DFT results

r²SCAN predicts that calcium silver antimonide (CaAgSb) (P6₃mc) has a directional harmonic mean hole mass ⟨1/m_h*⟩⁻¹ of 0.210 m_0. In the lab, CaAgSb (Pnma) shows a hole mass of 0.5 m_e (polycrystal, 323 K, Seebeck and Hall data).
mBEEF gives vanadium(IV) telluride (R3m) (in the TaTe₂ lattice) a near-Fermi-level density of states (DOS, window half-width ≈ 0.2 eV) of 0.248 states/eV per atom, an average electron speed at the Fermi level of 1.826 10⁵ m/s, a spin polarization around the Fermi energy of 85.61 % and a maximum spin magnetic moment on a single atom of 1.468 μ_B.
r²SCAN gives Mg₂Ge₂PBi₃ (C2) (shear strain of +2.25% between the [001] and [010] directions) a mean NN distance of 2.550 Å, a shortest Ge nearest-neighbour distance of 2.362 Å and a longest Ge bond length in the first coordination shell of 2.368 Å.
HSE predicts that cadmium zinc oxide (CdZnO₂) (P4̄m2) has a calculated min. direct gap of 1.456 eV.